[DFT-r2SCAN] Hf3Mo3Sn2 (No. 155), (11-20) biaxial strain, ε = +2.4%: average volume per atom = 19 Å³/atom
[DFT-PBEsol] CdHg2Te3 (No. 44): average volume per atom = 34 Å³/atom
[PBE0] CsCuO (Cmcm): theoretical minimum direct band gap = 3.035 eV
[HSE06@PBE] wurtzite BN, (0001) biaxial strain, ε = -0.75%: theoretical band gap E_g = 6.5 eV [experiment: unstrained BN (hexagonal, P63/mmc): band gap 6.4 eV (approximate)]
[DFT-PBEsol] MnZnAl4Te8 (C2), +1% biaxial strain in the (001) plane, other dimensions held: magnetization M = 0.4 μB per atom
[PBE+U] double perovskite Sr2NiOsO6 (No. 87): largest single-site spin moment (m_max) = 1.820 Bohr magnetons
[GLLB-SC] Ag2LiCl2Br (P3m1), +3% biaxial strain in the (0001) plane: average electron effective mass = 0.33 m_e
[DFT-PBEsol] RhIrO4 (No. 65), ε = +1.6% along [001], all other strain components zero (remark: doubtful): strain energy = 5.025 meV per atom
[DFT-PBEsol] cubic perovskite PbSnO3 (Pm-3m): lattice parameter a = 4.066 angstrom, D_calc = 9.234 g/cc, mean nearest-neighbor separation = 2.202 angstrom [experiment: PbSnO3 (phase not stated): density 8.1 g/cm³]
[PBE+D3(BJ)] HfSSe (P-3m1): B_0 = 38 GPa
[DFT-r2SCAN] ZnSe (No. 216), same cell size and shape as ZnS: B_0 = 121 GPa [experiment: unstrained ZnSe (F-43m): bulk modulus 62.4 GPa]
[DFT-PBEsol] MnFeCoNi (No. 25), (001) biaxial strain, ε = -1.6%: lattice parameter a = 2.398 angstrom, cell length b = 3.419 angstrom, unit-cell edge length c = 4.936 angstrom, D_calc = 9.374 g/cc, mean nearest-neighbor separation = 2.392 angstrom, d_min(Co–first shell) = 2.385 angstrom
[PET-OMAD-S (machine-learned potential)] hexagonal WO3 (No. 191): average volume per atom = 15 Å³/atom [experiment: volume 14.99 Å³/atom (diffraction)]
[DFT-r2SCAN] Sn3S2Se (No. 164), same cell size and shape as Pb3S2Se: lowest zone-centre optic mode frequency (negative when imaginary) = -104.3 cm^-1
[LDA (VWN)] YGe2SbTe5 (No. 156), +2.4% [0001] uniaxial strain: theoretical band gap E_g = 0.6 eV
[DFT-PBEsol] SrGaSb (No. 146): D_calc = 5.174 g/cc, mean nearest-neighbor separation = 2.819 angstrom, lattice parameter a = 10.17 angstrom, unit-cell edge length c = 12.00 angstrom, average Ga-site bond length (3 nearest neighbors) = 2.602 angstrom
[PBE+D3(BJ)] Pd3P2S8 (No. 164), -3% [1-100] uniaxial strain: lattice parameter a = 6.659 angstrom, unit-cell edge length c = 7.309 angstrom, D_calc = 3.696 g/cc, mean nearest-neighbor separation = 2.111 angstrom, d_min(P–first shell) = 1.915 angstrom, longest P–X distance (X = first-shell neighbor) = 2.125 angstrom [experiment: unstrained Pd3P2S8 (trigonal, P-3m1): a = 6.836, c = 7.239 Å (single crystal)]
[DFT-PBEsol] NaCu7O4 (No. 12): average electron effective mass = 1.76 m_e
[DFT-r2SCAN] Ti4VCN4 (No. 71), (001) biaxial strain, ε = -1.6%: average DOS within approximately ±0.2 eV of the Fermi level = 0.428 states/eV per atom, strain energy = 9.989 meV per atom, average in-plane stress (σ_xx + σ_yy)/2 (tensile > 0) = -10.70 GPa
[optB88-vdW] W2MoReS8 (No. 156): average DOS within approximately ±0.4 eV of the Fermi level = 0.250 states/eV per atom
[DFT-PBE] ZrSiO4 (No. 13) (remark: without LO-TO splitting): maximum zone-center phonon frequency (no LO-TO splitting) = 890 cm^-1 [experiment: ZrSiO4 (zircon, tetragonal, I41/amd): highest zone-centre phonon 1008 cm⁻¹ (Raman spectroscopy)]
[DFT-r2SCAN] Al4PSb3 (P-4m2): theoretical minimum direct band gap = 1.126 eV
[SCAN] MgCd2S3 (No. 44), same cell size and shape as MgCd2Se3: harmonic mean of the directional hole effective masses = 0.536 m_e
[DFT-r2SCAN] Ga4C (No. 166): E_form = 0.4 eV per atom